[PBE] MgHfO3 [R-3]: density = 7.127 g/cm³, average nearest-neighbor distance ⟨dNN⟩ = 2.044 angstrom, a-axis length = 5.334 angstrom, lattice constant c = 14.23 angstrom, ⟨d⟩ from the Hf site to its 3 NNs = 2.030 angstrom
[PBE] ZrSeTe, isolated sheet (remark: doubtful: differences from other cells or methods may come from unequal k-meshes, smearings or other settings): in-plane ⟨Y2D⟩ = 48.92 N/m
[PBEsol] GaInMn₆C₂ [Fm-3m], FM ordering: V/N = 11.1 Å³ per atom
[PBEsol] Bi₂Al₃Ga₃N₄ [Cm]: ⟨d⟩ from the Bi site to its 4 NNs = 2.844 angstrom
[HSE06] La2O2Te [I4/mmm], +1% biaxial strain in the (001) plane: computed minimum direct band gap = 3.087 eV
[LDA] ordered InSe₀.₇₅S₀.₂₅ [P3m1] (remark: doubtful: it includes the strain energy of another functional's geometry): heat of formation = -0.49 eV per atom
[LDA] AgScO2 [P3m1] (remark: doubtful): harmonic average of the effective mass of holes over crystal directions = 2.639 m0
[PBEsol] W3Mo2N5 [Amm2]: a-axis length = 2.855 angstrom, length of lattice vector b = 2.842 angstrom, lattice constant c = 24.66 angstrom, density = 13.50 g/cm³, average nearest-neighbor distance ⟨dNN⟩ = 2.165 angstrom, min. N–1NN distance = 2.150 angstrom
[PBEsol] TaZrV2Si4 [Pmm2]: V/N = 14.8 Å³ per atom
[EAM (force field)] WNiCuAl [P4mm] (remark: doubtful: it relaxed to a cell whose proportions differ from the given one's by over 8%): Hill-averaged shear modulus GH = 47.88 GPa, VRH-averaged elastic modulus E = 128.1 GPa, C11 = 172.9 GPa, C12 = 107.9 GPa, C13 = 117.7 GPa, C33 = 150.0 GPa
[r2SCAN] ordered Ta₀.₅Nb₀.₅P [Imm2] (remark: without LO-TO splitting): top zone-centre optical mode = 400 cm⁻¹
[LDA] WV₄CN₄ [P3m1]: V/N = 8.7 Å³ per atom
[PBE] alpha-cesium lead bromide, under 2 GPa pressure: incompressibility = 27 GPa [observed: CsPbBr3 (orange 3D perovskite, Pnma): bulk modulus 15 GPa (single crystal, high-pressure single-crystal XRD)]
[LDA] Co₃Fe₃Si₂ [R3m]: maximum site-projected spin moment = 2.859 Bohr magnetons
[PBEsol] Zn₂Ni₇CoLa₂ [P-6m2], biaxially strained by +2% in the (0001) plane: total magnetic moment per atom = 0.15 μ_B/atom
[PBEsol] wurtzite CdS [P63mc], +3% uniaxial strain along [11-20], other dimensions held: minimum optical phonon frequency ω_min at the Γ point (imaginary modes negative) = 44.30 cm⁻¹